Simulation summary

monoclinic Zr₄Li intermetallic (C2/m); r2SCAN meta-GGA; formation energy 0.13 eV/atom
ZrVMo2N4 (P-1); r2SCAN meta-GGA; formation energy -0.92 eV/atom
rock salt cadmium selenide; HSE06+D3(BJ); formation energy -0.64 eV/atom [measured: CdSe (wurtzite, P63mc): formation enthalpy = -0.75 eV/atom (298 K)]
tetragonal barium calcium molybdenum oxide (BaCaMo₂O₈) (I4̄); vdW-DF-C09 (remark: doubtful: it includes the strain energy of another functional's geometry); formation energy -2.77 eV/atom
orthorhombic Cs₂SiF₂Br₂Cl₂ (Fmmm); PET-MAD-S 1.6 (machine-learned potential); formation energy -2.24 eV/atom
triclinic Al₇N₃Sb₂As₂ (P1); r2SCAN meta-GGA; formation energy -0.62 eV/atom
cubic Ta₂CrFe intermetallic (Pm3̄m); MACE-MPA-0 (machine-learned potential); formation energy -0.14 eV/atom
Mg2Cd3S4Se (I-4m2); DFT (PBEsol); formation energy -0.90 eV/atom
orthorhombic FeTl₅Cd intermetallic (Ama2); SevenNet-l3i5 (machine-learned potential) (remark: doubtful: it relaxed to a cell whose proportions differ from the given one's by over 8%); formation energy 0.25 eV/atom
orthorhombic TiGa₂ intermetallic (Cmmm); vdW-DF3-opt1 (remark: doubtful: it includes the strain energy of another functional's geometry); formation energy -0.47 eV/atom
rhombohedral hafnium indium sulfide (HfInS₂) (R3̄m); HSE06 hybrid DFT (remark: doubtful: it includes the strain energy of another functional's geometry); formation energy -1.24 eV/atom
cubic zirconium indium bismuth antimonide (Zr₁₂In₂BiSb) (Fm3̄); DFT (PBEsol); formation energy -0.33 eV/atom
Ba5Si (P4/mmm); optPBE-vdW; formation energy -0.08 eV/atom
cubic LaAgZn₂ intermetallic (Fm3̄m); DFT (PBEsol); formation energy -0.25 eV/atom
monoclinic C₂₈H₃₂CdO₉ (C2); rVV10 (remark: doubtful: the cell isn't fully relaxed); formation energy -0.40 eV/atom
trigonal Fe₇Al₂ intermetallic (P3̄m1); BEEF-vdW (remark: doubtful: it includes the strain energy of another functional's geometry); formation energy -0.17 eV/atom
Zr3Ti3Sn2Si (P-62m); optB88-vdW (remark: doubtful: it includes the strain energy of another functional's geometry); formation energy -0.58 eV/atom
monoclinic C₁₄H₂₄Si₂ (C2/m); DFT-LDA (remark: doubtful: it includes the strain energy of another functional's geometry); formation energy -0.12 eV/atom
monoclinic SrBaGeS₄ (P2₁/m); MACE-MPA-0 (machine-learned potential); formation energy -1.45 eV/atom
Ti2Ta2Ru2Co3Ni3 (Cm); HSE06 hybrid DFT (remark: doubtful: it includes the strain energy of another functional's geometry); formation energy 0.00 eV/atom
trigonal V₂HfSiC₄ (P3m1); DFT-LDA (remark: doubtful: it includes the strain energy of another functional's geometry); formation energy 0.04 eV/atom
tetragonal Pd₇In intermetallic (I4/mmm); DFT (PBEsol); formation energy -0.23 eV/atom
tetragonal palladium lead arsenide (Pd₇PbAs₂) (I4/mmm); AM05 (remark: doubtful: it includes the strain energy of another functional's geometry); formation energy -0.29 eV/atom
rhombohedral Hg₃Zn₄Se₃Te₄ (R3m); r2SCAN meta-GGA; formation energy -0.42 eV/atom
InSbSeTe2 (R3m); rev-vdW-DF2; formation energy -0.25 eV/atom
trigonal PdNi₃Au₃In₃ intermetallic (P3m1); PET-OMat-S (machine-learned potential); formation energy -0.14 eV/atom
cubic molybdenum diphosphide (MoP₂) (Pa3̄); r2SCAN meta-GGA; formation energy 0.09 eV/atom
orthorhombic potassium lithium niobium oxide (KLiNb₂O₆) (Amm2); r2SCAN meta-GGA; formation energy -2.78 eV/atom
orthorhombic ZnHgMg₂SeTe₃ (Amm2); r2SCAN meta-GGA; formation energy -0.78 eV/atom
AgSO4 (I-4); revTPSS (remark: doubtful: it includes the strain energy of another functional's geometry); formation energy -0.80 eV/atom
rhombohedral tantalum titanium carbide (TaTiC) (R3m); WC (remark: doubtful: it includes the strain energy of another functional's geometry); formation energy -0.66 eV/atom
monoclinic silicon diselenide (SiSe₂) (C2/c); DFT (PBEsol); formation energy -0.19 eV/atom [measured: SiSe2 (Ibam): formation enthalpy = -180 kJ/mol (298 K, thermochemical tables)]